crystal  space group  system  functional  average volume per atom [Å³ per atom]  expt.
Nd3Pt3Sb4  I-43d  -  r2SCAN+rVV10  24.2  -
Co16Mo6Si7  Fm-3m  -  DFT (r2SCAN)  11.5  -
AcTlS4  P4/nbm  -  DFT (r2SCAN)  26.9  -
FeKI4  I4_1/a  -  r2SCAN+rVV10  41.1  -
AgCsF5  Ima2  -  r2SCAN+rVV10  18.1  -
PbGe2O6  C2/m  -  DFT (r2SCAN)  11.3  -
AlZr2Ge2  P4/mbm  -  DFT (r2SCAN)  18.3  -
rock-salt holmium nitride  -  -  DFT-PBE  14.5  volume = 14.44 Å³/atom (diffraction)
CrK3S4  P-42_1c  -  DFT (r2SCAN)  27.8  -
TbLiAs  P4/nmm  -  DFT-PBE  19.9  -
Sr3BiO3Br3  R3m  -  HSEsol  24.0  -
Mn2O3H3I  P2_1/m  -  DFT (r2SCAN)  14.5  -
Ta3OsB3  Cmcm  no spin  DFT (r2SCAN)  11.8  -
SnBe4Co2Hf12  Immm  no spin  DFT (r2SCAN)  18.2  -
Al2Co2Si  P-4c2  -  DFT-PBE  12.8  -
Fe2Sr6O9  Cmmm  -  r2SCAN+U  15.0  -